Computed values

| compound | space group | system | method | remark | result | measured |
|---|---|---|---|---|---|---|
| Hf5MoCo4 | P4/mmm | - | r2SCAN | - | a-axis lattice constant 3.196 angstrom; lattice constant c 16.03 angstrom; mass density 12.41 g/cm³; average nearest-neighbor distance 2.757 angstrom | - |
| trigonal Rh2Ga2Ge | P-3m1, #164 | - | MACE-MPA-0 (machine-learned potential) | - | softest optical mode frequency at q = 0 (negative if unstable) 102.5 cm⁻¹ | - |
| Ba2LiAuIn4 | Amm2 | - | r2SCAN | - | volume per atom 29.2 Å^3/atom | - |
| triclinic Hf2Ta7C6 | P1, #1 | - | r²SCAN+SOC | doubtful: it includes the strain energy of another functional's geometry | heat of formation -0.83 eV/atom | - |
| rhombohedral potassium lutetium sulfide | R-3m, #166 | - | DSH | - | calculated E_gap 4.08 eV | optical gap 4.03 eV (at room temperature, by photoluminescence excitation, on Eu-doped single-crystalline platelets) |
| orthorhombic SnGeO4 | Cmmm, #65 | +1.2% equibiaxial strain in (100) | PBEsol | - | CBM effective mass 0.17 m0 | - |
| trigonal SnPb2S3 | P-3m1, #164 | - | PBEsol | - | stiffness matrix element C44 51.57 GPa; polycrystalline Poisson's ratio ν (Hill average) 0.265; polycrystalline P-wave velocity 3.871 km s⁻¹; isotropic aggregate V_S 2.189 km s⁻¹; Θ_D (elastic) 247.7 K | - |
| tetragonal Pt5CuSi | P4/mmm, #123 | at the lattice parameters of Pt5AgSi | LDA | - | density of states within about 0.2 eV of the Fermi energy 0.823 states/eV per atom | - |
| vanadium trichloride | - | atomically thin sheet | r2SCAN | - | electron affinity 6.10 eV | - |
| tetragonal Ca5CrNi2O8 | P4/mmm, #123 | - | r2SCAN | - | net magnetization 0.42 Bohr magnetons per atom | - |
| MoCo4Al5 | P4/mmm | +1.2% biaxial strain in the (001) plane | HSE03 | - | volume per atom 12.1 Å^3/atom | - |
| orthorhombic MgCrMn2B4 | Pmmm, #47 | - | HSE06 | - | Θ_D (elastic) 871.3 K | - |
| trigonal CoNiV2Sb4 | P-3m1, #164 | +1.5% equibiaxial strain in (0001) | PET-OMAD-S (machine-learned potential) | - | strain energy per atom 3.743 meV/atom; ⟨σ_∥⟩ (tension positive) 2.253 GPa | - |
| rhombohedral YCr2AlO6 | R3, #146 | R3 chemical order, 12% hetero-pairs | r²SCAN+rVV10 | not the ground state | volume per atom 10.3 Å^3/atom | - |
| trigonal AuCuIn2Pb4 | P3m1, #156 | - | r2SCAN | - | mass density 10.13 g/cm³; average nearest-neighbor distance 2.843 angstrom; a-axis lattice constant 4.682 angstrom; lattice constant c 11.38 angstrom; average distance from the Pb site to the atoms in its nearest-neighbour shell 3.045 angstrom | - |
| tetragonal MgCdZn2S4 | I-42m, #121 | +1.5% equibiaxial strain in (001) | PBEsol | - | CBM effective mass 0.18 m0 | - |
| trigonal TiNb3CN3 | P3m1, #156 | +0.8% equibiaxial strain in (0001) | r²SCAN+rVV10 | - | density of states within about 0.2 eV of the Fermi energy 0.424 states/eV per atom | - |
| tetragonal Cu2HgSnTe4 | I-4, #82 | - | vdW-DF2 | doubtful: it includes the strain energy of another functional's geometry | heat of formation -0.01 eV/atom | - |
| monoclinic Na2ScSbS4 | P2/m, #10 | - | HSE06 | - | calculated smallest valence-to-conduction band gap at the same k-point 2.253 eV | - |
| Lu5Se4S | I4/mmm | -2% biaxial strain in the (001) plane | r2SCAN | - | perpendicular strain ε_⊥ along the (001) normal 1.801 % | - |
| CrNi2Ga | P4/mmm | - | PBEsol | - | mass density 8.418 g/cm³; average nearest-neighbor distance 2.521 angstrom; a-axis lattice constant 3.728 angstrom; lattice constant c 3.394 angstrom; avg. NN distance at the Cr site (12 neighbors) 2.559 angstrom | - |
| tetragonal ZrFeSi | P4/nmm, #129 | - | HISS | - | bulk modulus B 156 GPa | - |
| Ag4CuAuBi2Te8 | I-4m2 | on the lattice of Ag4CuAuV2Te8 | HSE06 | - | calculated E_gap 0.00 eV | - |
| tetragonal Ge2Hg2STe3 | P4/mmm, #123 | - | r2SCAN | - | density of states within about 0.2 eV of the Fermi energy 0.253 states/eV per atom | - |
| Ti2SnHfS8 | P3m1 | - | rev-vdW-DF2 | doubtful: the gap is so narrow that the bands may be inverted | CBM effective mass 0.81 m0 | - |
| hexagonal ZrNbSi2 | P-6m2, #187 | P = 5 GPa | HSE12 | - | density of states within about 0.2 eV of the Fermi energy 0.325 states/eV per atom; average electron speed at the Fermi level 7.791 10⁵ m/s | - |
| rhombohedral InTlBr6 | R-3, #148 | - | HSE06 | - | calculated E_gap 1.42 eV | - |
| Cu3AsS3Se | Aem2 | - | HSE06 | doubtful: it includes the strain energy of another functional's geometry | energy per atom referenced to the Cm atomic arrangement 0.936 meV/atom | - |
| cubic tetrafluorogermane | I-43m, #217 | - | HSE06+D3 | - | calculated smallest valence-to-conduction band gap at the same k-point 8.460 eV; median of the energy distribution of optical transitions 16.11 eV | - |
| Li3Bi | P63/mmc | - | r2SCAN | - | mass density 4.576 g/cm³; average nearest-neighbor distance 2.752 angstrom; a-axis lattice constant 4.765 angstrom; lattice constant c 8.481 angstrom; average distance from the Li site to the atoms in its nearest-neighbour shell 3.020 angstrom | Li3Bi (Fm-3m): density 5.06 g/cm³ |
| orthorhombic TiNiPt2AlGa | Pmm2, #25 | Pmm2 chemical order, 100% hetero-pairs | MACE-MPA-0 (machine-learned potential) | - | energy relative to the Pmm2 ordering with 0% unlike pairs -1.376 meV/atom | - |
| ZrWMo2S8 | P-6m2 | - | r²SCAN+D3(BJ) | - | heat of formation -1.11 eV/atom | - |